Formula, Symmetry, Functional, Result, measured
NaSnCl3, Pna21, r²SCAN+rVV10, net magnetic moment 0.00 μB per atom, -
Cs2Mg2W3O12, P2_13, r²SCAN, formation energy -2.56 eV per atom, -
RbI2, P-1, rev-vdW-DF2, net magnetic moment 0.00 μB per atom, -
Zr4PdZn, Cmmm, r²SCAN, formation energy -0.34 eV per atom, -
HgIn, P4/mmm, PBE, density 9.78 g/cm³; energy above competing phases -1 meV/atom; cohesive energy 1.25 eV/atom; states at Fermi level 0.48 per eV per atom, -
IrTeI, C2/m, vdW-DF3-opt2, volume 27.3 Å³ per atom, -
Ga6S7, P3m1, HSE06, computed band gap 2.49 eV, -
S3O8, Cm, r²SCAN+rVV10, net magnetic moment 0.00 μB per atom, -
InGaPS, P-3m1, a fit to the RPA's screening (on r²SCAN's bands), inverse range of the screening 1.21 Å⁻¹, -
CaNi2Si, P63/mmc, r²SCAN, density 4.61 g/cm³; energy above competing phases -29 meV/atom; cohesive energy 4.56 eV/atom; states at Fermi level 0.54 per eV per atom, -
HfGe2Te5, Cmcm, HSE06, computed least direct gap 0.71 eV, -
BaAl2Te4, P4/nbm, r²SCAN+rVV10, density 4.75 g/cm³; energy above competing phases -69 meV/atom; cohesive energy 3.88 eV/atom, -
LaYAu, Pnma, PBEsol, density 8.50 g/cm³; states at Fermi level 1.14 per eV per atom, -
Th3Al2Si3H, P-62m, r²SCAN, phonon-limited resistivity at 300 K along the best direction in r2SCAN 35.34 μΩ cm; ratio of the highest to the lowest resistivity by direction in r2SCAN 1.33; phonon-limited resistivity at 77 K by Ziman's formula in r2SCAN 6.32 μΩ cm; rise of the phonon-limited resistivity with temperature at 300 K 0.38 % per K; Drude lifetime of the electrons at 300 K in r2SCAN 11.4 fs; plasma energy in r2SCAN 3.18 eV, -
NaGeP, P63mc, r²SCAN+rVV10, volume 21.3 Å³ per atom, -
Zr4CuP, I422, r²SCAN, density 6.76 g/cm³; cohesive energy 5.68 eV/atom; states at Fermi level 0.901 per eV per atom, -
AuGaS3, Pmma, HSE06+D3, computed least direct gap 0.96 eV; computed band gap with spin-orbit coupling 0.91 eV; density 5.73 g/cm³; energy above competing phases 72 meV/atom, -
LaRu2P2, I4/mmm, anisotropic Eliashberg theory in PBEsol, superconducting temperature by anisotropic Eliashberg theory 4.1 K, "superconducting temperature 4.1 K (by magnetisation measurements, on single crystals)"
beta-cuprous iodide, P-3m1, r²SCAN+D4, volume 26.5 Å³ per atom, CuI (F-43m): volume 27.74 Å³/atom (diffraction)
lead(II) molybdate, Cmcm, r²SCAN, "hole mass in the heaviest direction 8.37 mₑ; holes' distance to the next band at their edge 0.70 eV; electrons' least distance to the next band, among the states near their edge 0.08 eV; holes' least distance to the next band, among the states near their edge 0.46 eV", -
HgZnCl4, I-4, r²SCAN+rVV10, density 4.30 g/cm³; energy above competing phases 44 meV/atom; cohesive energy 2.37 eV/atom, -
SrSn3F8, P4mm, r²SCAN+rVV10, density 5.43 g/cm³; energy above competing phases 38 meV/atom; cohesive energy 4.49 eV/atom, -
Ca2(CN2)F2, P-3m1, HSE06, "electronic permittivity 2.54; lowest optical vibration at Γ 106 cm⁻¹; highest vibration at Γ, with the longitudinal shift 2255 cm⁻¹", -
tetragonal perovskite cesium strontium chloride, -, r²SCAN+rVV10, formation energy -2.69 eV per atom, -